Simulation summary

In3Ga2As4Sb (R3m), at 3 GPa; r2SCAN; length of lattice vector a: 4.190 Å; c-axis length: 51.72 Å; crystal density: 5.735 g cm⁻³; avg. NN distance rNN: 2.520 Å; shortest In–neighbor distance in the first coordination shell: 2.583 Å; longest In bond length in the first coordination shell: 2.776 Å
K2PdO2 (Immm); r2SCAN; length of lattice vector a: 3.137 Å; b: 6.052 Å; c-axis length: 8.508 Å; crystal density: 4.453 g cm⁻³; avg. NN distance rNN: 2.335 Å [expt.: a = 8.523, b = 6.089, c = 3.119 Å (X-ray diffraction, on the paper's own axes), density 4.44 g/cm³ (X-ray density, X-ray diffraction)]
Ba2GeSe4 (Ama2), -2.4% equibiaxial strain in (001); r2SCAN; length of lattice vector a: 10.46 Å; b: 10.80 Å; c-axis length: 7.915 Å; crystal density: 4.926 g cm⁻³; avg. NN distance rNN: 2.590 Å; shortest Ba–neighbor distance in the first coordination shell: 3.133 Å
ZrSeTe (P-3m1); rVV10; length of lattice vector a: 3.918 Å; c-axis length: 13.01 Å; crystal density: 5.717 g cm⁻³; avg. NN distance rNN: 2.793 Å
ordered Mg0.5Zn0.5O (R3m), -1% equibiaxial strain in (0001); PBEsol; length of lattice vector a: 3.202 Å; c-axis length: 15.83 Å; crystal density: 4.314 g cm⁻³; avg. NN distance rNN: 1.962 Å; shortest Mg–neighbor distance in the first coordination shell: 1.954 Å; longest Mg bond length in the first coordination shell: 1.972 Å
CaAg4P2 (Cmmm); r2SCAN; length of lattice vector a: 4.137 Å; b: 15.08 Å; c-axis length: 4.122 Å; crystal density: 6.887 g cm⁻³; avg. NN distance rNN: 2.581 Å; shortest Ag–neighbor distance in the first coordination shell: 2.615 Å
LuAg2GaS4 (I-4); HSE06; length of lattice vector a: 5.802 Å; c-axis length: 11.41 Å; crystal density: 5.091 g cm⁻³; avg. NN distance rNN: 2.396 Å
SnPb3F4Br4 (Cm), -0.8% uniaxial strain along [010]; rVV10; length of lattice vector a: 12.24 Å; b: 8.942 Å; c-axis length: 6.627 Å; crystal density: 5.867 g cm⁻³; avg. NN distance rNN: 2.584 Å; shortest Sn–neighbor distance in the first coordination shell: 2.224 Å